DFT results

We ran MS0 on Al$_6$NP$_3$As$_2$ (space group Pm, monoclinic) (remark: doubtful: it includes the strain energy of another functional's geometry) and found that its formation enthalpy is -0.71 eV atom⁻¹.

When SrSbAsO$_6$ (space group P-31c, trigonal) is calculated with GGA-PBEsol, the formation enthalpy is -1.94 eV atom⁻¹.

When Ca$_2$GeSb$_2$ (space group Cmc2$_1$, orthorhombic) is calculated with r²SCAN, the computed band-gap energy is 0.36 eV.

We ran rMS-RPBEl on BaYMn4P4 (space group P4/mmm) (at 6 GPa) (remark: doubtful) and found that its cell volume per atom is 15.8 Å³/atom.

When MgCu$_2$ZnO$_4$ (space group Pmm2, orthorhombic) is calculated with rev-vdW-DF2, the near-Fermi-level density of states (DOS, window half-width ≈ 0.2 eV) is 0.335 states/eV per atom, the spin polarization near the Fermi level is -9.15 % and the largest local spin magnetic moment μ$_{spin}$ is 0.307 μB.

When Cu2ZrSe2Te (space group Imm2) is calculated with r2SCAN+rVV10, the cell volume per atom is 24.4 Å³/atom.

We ran optB88-vdW on La$_2$Pt$_3$In$_3$ (space group Amm2, orthorhombic) and found that its formation enthalpy is -0.70 eV atom⁻¹.

We ran PBEsol+DMFT on V6RuPd (space group Pm-3) and found that its maximum long-time d-shell magnetic moment in the paramagnetic phase is 0.206 μB, its max. d-shell μ$_{inst}$ is 1.904 μB and its mass enhancement m*/m is 1.293.

We ran SCAN on lead pyrotantalate (space group C2/m, monoclinic) and found that its CBM effective mass is 0.99 m_e.

When Ga$_4$Al$_3$P$_2$As$_5$ (space group Imm2, orthorhombic) is calculated with r²SCAN, the formation enthalpy is -0.54 eV atom⁻¹.

When CIN (space group Pmmn) (at 1.5 GPa) is calculated with rVV10 (remark: without LO-TO splitting), the highest optical phonon frequency at Γ is 2138 cm-1. Experimentally, CIN (R3m) at ambient pressure has a highest zone-centre phonon of 2172 cm⁻¹ (78 K, Raman).

When La$_6$AsP$_4$Bi (space group C2/m, monoclinic) is calculated with r²SCAN, the density ρ is 5.801 g/cc, the average nearest-neighbor distance ⟨d$_{NN}$⟩ is 3.015 Å, the lattice parameter a is 7.586 Å, the unit-cell parameter b is 13.13 Å, the lattice constant c is 7.577 Å and the cell angle beta (conventional cell) is 109.7 °.